DFT results

| Formula | Symmetry | expt. | Theory | Result |
|---|---|---|---|---|
| ClF$_{2}$Si | P$\bar{1}$ | - | r2SCAN | E$_{form}$ -2.53 eV/atom |
| Rb2NiF6 | Fm-3m | - | r2SCAN+rVV10 | highest value of the Brillouin figure n⁷p²/(ρv) 103 10⁻⁹ m² s/kg; pressure coefficient of the mean refractive index 17.85 10⁻³ per GPa; largest stress-optical coefficient 3.9 per TPa; max. AOFM for longitudinal acoustic waves 7.84 10⁻¹⁵ s³/kg |
| intermetallic LiPdCdIn | F$\bar{4}$3m | - | r2SCAN | ρ$_{calc}$ 8.20 g/cm^3; energy relative to competing phases -22 meV per atom; atomisation energy per atom 2.78 eV/atom; N(E$_{F}$) 0.28 per eV per atom |
| LiScSe2 | Pmmn | - | r2SCAN | ρ$_{calc}$ 4.19 g/cm^3; energy relative to competing phases 30 meV per atom; atomisation energy per atom 4.47 eV/atom |
| intermetallic Zr$_{3}$Ga | Pnma | - | PBE | total magnetic moment per atom 0.00 Bohr magnetons per atom |
| AgTaS$_{3}$ (silver tantalum sulfide) | Cmcm | volume = 18.39 Å³/atom (diffraction) | HSE06 | V/N 18.7 Å^3/atom |
| KLiSn$_{4}$Te$_{5}$ (potassium lithium tin telluride) | I$\bar{4}$ | - | PBE | E$_{form}$ -0.46 eV/atom |
| Ba$_{2}$O$_{6}$SbTa | R3 | - | a calculation of effective masses (r2SCAN on HSE06's structure, without spin-orbit coupling) | average hole effective mass (r2SCAN) 0.91 m0; conduction-band density of states effective mass 1.25 m0; m*$_{e}$ along the lightest axis 0.98 m0; electron effective mass in the heaviest direction 1.55 m0; interband spacing to the next-higher band at the electron band edge 0.33 eV; density of states effective mass of holes m$_{dh}$ 0.91 m0 |
| cubic Na3SbSe4 | I-43m | volume = 26.38 Å³/atom (diffraction) | r2SCAN+rVV10 | V/N 25.6 Å^3/atom |
| intermetallic SrPdAg | P$\bar{6}$m2 | - | r2SCAN | ρ$_{calc}$ 6.71 g/cm^3; energy relative to competing phases 68 meV per atom; atomisation energy per atom 3.33 eV/atom; N(E$_{F}$) 0.30 per eV per atom |
| CsTaN2 | I-42d | - | r2SCAN+rVV10 with independent particles and HSE06's gap, at 589 nm | birefringence at 589 nm (if below the direct band gap) 0.009; sub-direct-gap refractive index n(589 nm) 2.48 |
| Cr$_{4}$K$_{8}$N$_{2}$O$_{24}$U | P$\bar{1}$ | - | r2SCAN | calculated smallest valence-to-conduction band separation at the same k-point 2.59 eV |